Q: What does CHGNet 0.3.0+D3(BJ) (machine-learned potential) give for zinc-blende cadmium(II) telluride?
A: The volume per atom is 34.7 A^3/atom.
In the lab, it shows a volume of 34.01 Å³/atom (diffraction).